1. MgIn2PbCl6 (R3): DFT-PBEsol lowest optical phonon at the zone centre (negative if imaginary) 38.33 cm⁻¹, mean electronic relative permittivity 4.160, long-wavelength refractive index (mean over directions) 2.040, birefringence (extraordinary less ordinary index) -0.045
2. hexagonal CsAlSi (#187): AM05 lowest optical phonon at the zone centre (negative if imaginary) 70.90 cm⁻¹
3. rhombohedral Mg$_{3}$Sc$_{2}$ (#166): SevenNet-l3i5 (machine-learned potential) lowest optical phonon at the zone centre (negative if imaginary) 69.06 cm⁻¹
4. In3PAsSb (P3m1): DFT-r2SCAN lowest optical phonon at the zone centre (negative if imaginary) 26.48 cm⁻¹
5. Ba2SeH2 (P-3m1): DFT (LDA) lowest optical phonon at the zone centre (negative if imaginary) 74.08 cm⁻¹
6. rhombohedral Cs$_{3}$Li$_{3}$Sb$_{2}$ (#166): DFT-r2SCAN lowest optical phonon at the zone centre (negative if imaginary) 31.02 cm⁻¹
7. NbOCl2Br (C2/m), at 2 GPa: rVV10 lowest optical phonon at the zone centre (negative if imaginary) -81.38 cm⁻¹
8. rhombohedral LiCaRuGa$_{3}$ (#160): PET-OMAD-S (machine-learned potential) lowest optical phonon at the zone centre (negative if imaginary) 101.9 cm⁻¹
9. BeCdGeS₃O (No. 1), (010) plane strained biaxially by +2%: DFT-PBEsol lowest optical phonon at the zone centre (negative if imaginary) 83.63 cm⁻¹, mean electronic relative permittivity 5.875, long-wavelength refractive index (mean over directions) 2.424
10. WNb2 (P-1), on the lattice of WMo2: DFT-PBEsol lowest optical phonon at the zone centre (negative if imaginary) 126.9 cm⁻¹
11. YAuZnAl2 (I4mm): MACE-MPA-0 (machine-learned potential) lowest optical phonon at the zone centre (negative if imaginary) 70.85 cm⁻¹
12. AgSn2 (Fm-3m), -1.6% biaxial strain in the (111) plane: HSEsol lowest optical phonon at the zone centre (negative if imaginary) 80.35 cm⁻¹
13. ZnPbF6 (R-3), +3% uniaxial strain along [1-100]: MACE-MPA-0 (machine-learned potential) lowest optical phonon at the zone centre (negative if imaginary) 92.72 cm⁻¹
14. layered hexagonal MgMoN$_{2}$, sheared by +6.75% between the [0001] and [11-20] axes: DFT-PBEsol lowest optical phonon at the zone centre (negative if imaginary) 114.2 cm⁻¹, mean electronic relative permittivity 11.55, long-wavelength refractive index (mean over directions) 3.398
15. cubic ScMn$_{5}$ (#216): DFT-r2SCAN (remark: not the ground state; doubtful) lowest optical phonon at the zone centre (negative if imaginary) -30.36 cm⁻¹
16. BSi2As (I-42d), +1% biaxial strain in the (100) plane: SOGGA lowest optical phonon at the zone centre (negative if imaginary) 140.2 cm⁻¹
17. cubic Pt$_{3}$Al (#225): rev-vdW-DF2 lowest optical phonon at the zone centre (negative if imaginary) 73.60 cm⁻¹
18. tetragonal Mg$_{4}$LaAg (#123), with the lattice vectors of Mg$_{4}$ScAg: DFT-PBEsol lowest optical phonon at the zone centre (negative if imaginary) 73.72 cm⁻¹
19. monoclinic CdSn$_{2}$I$_{6}$ (#12), under uniaxial strain of +0.5% in the [100] direction: rVV10 lowest optical phonon at the zone centre (negative if imaginary) 18.94 cm⁻¹
20. rhombohedral In$_{2}$Ga$_{3}$P$_{3}$As$_{2}$ (#160): DFT-PBEsol lowest optical phonon at the zone centre (negative if imaginary) 37.16 cm⁻¹, mean lattice thermal conductivity at 300 K 16.63 W/(m K), lattice thermal conductivity across the c axis at 300 K 19.42 W/(m K)
21. trigonal TiSnS$_{4}$ (#156), -2% biaxial strain parallel to (0001): rVV10 lowest optical phonon at the zone centre (negative if imaginary) 20.03 cm⁻¹
22. CdI2-type SnSe$_{2}$, under uniaxial strain of +3% in the [11-20] direction: rVV10 lowest optical phonon at the zone centre (negative if imaginary) 114.5 cm⁻¹
23. tetragonal WIr$_{5}$Al$_{4}$ (#123): DFT-PBEsol lowest optical phonon at the zone centre (negative if imaginary) 59.91 cm⁻¹, resistivity from phonons at 300 K (in the basal plane) 10.20 μΩ cm, resistivity from phonons at 300 K (along c) 11.01 μΩ cm, electron-phonon coupling constant λ 0.475, electrons' mean free path at 300 K 26.48 nm
24. Sc2TiAuC (P4/mmm), at 4 GPa: PET-OMat-S (machine-learned potential) lowest optical phonon at the zone centre (negative if imaginary) 77.36 cm⁻¹
25. tetragonal HfZrO$_{4}$ (#115), pressurized to 10 GPa: DFT-PBEsol lowest optical phonon at the zone centre (negative if imaginary) 132.1 cm⁻¹, mean electronic relative permittivity 5.417, lattice thermal conductivity along the c axis at 300 K 6.575 W/(m K), long-wavelength refractive index (mean over directions) 2.328, birefringence (extraordinary less ordinary index) -0.081
26. tetragonal HfSiO$_{4}$ (#141), pressurized to 15 GPa: DFT-r2SCAN lowest optical phonon at the zone centre (negative if imaginary) 84.88 cm⁻¹, mean lattice thermal conductivity at 300 K 25.84 W/(m K), lattice thermal conductivity across the c axis at 300 K 26.17 W/(m K), lattice thermal conductivity along the c axis at 300 K 25.20 W/(m K), mean lattice thermal conductivity at 300 K with a single isotope of each element 26.03 W/(m K) [experiment: HfSiO4 (I41/amd) at ambient pressure: thermal conductivity = 13.3 W/(m K) (polycrystal, 97.6% dense, 303 K, laser flash and hot disk)]
27. NiAs-type IrSn (P63/mmc), +1.5% biaxial strain in the (11-20) plane, other dimensions held: DFT-r2SCAN lowest optical phonon at the zone centre (negative if imaginary) 92.94 cm⁻¹
28. copper selenite (#2), same cell size and shape as AgSeO₃: rVV10 lowest optical phonon at the zone centre (negative if imaginary) 64.14 cm⁻¹
29. trigonal YTiZr (#156): DFT-PBEsol lowest optical phonon at the zone centre (negative if imaginary) 55.18 cm⁻¹
30. tetragonal AgCd$_{2}$BO$_{4}$ (#121): DFT-r2SCAN lowest optical phonon at the zone centre (negative if imaginary) 51.77 cm⁻¹
31. B19 TiPd (#51), -1.2% biaxial strain parallel to (100): DFT-PBEsol lowest optical phonon at the zone centre (negative if imaginary) 76.51 cm⁻¹
32. tetragonal CsKMgSe$_{2}$ (#119): PET-OMAD-S (machine-learned potential) lowest optical phonon at the zone centre (negative if imaginary) 20.31 cm⁻¹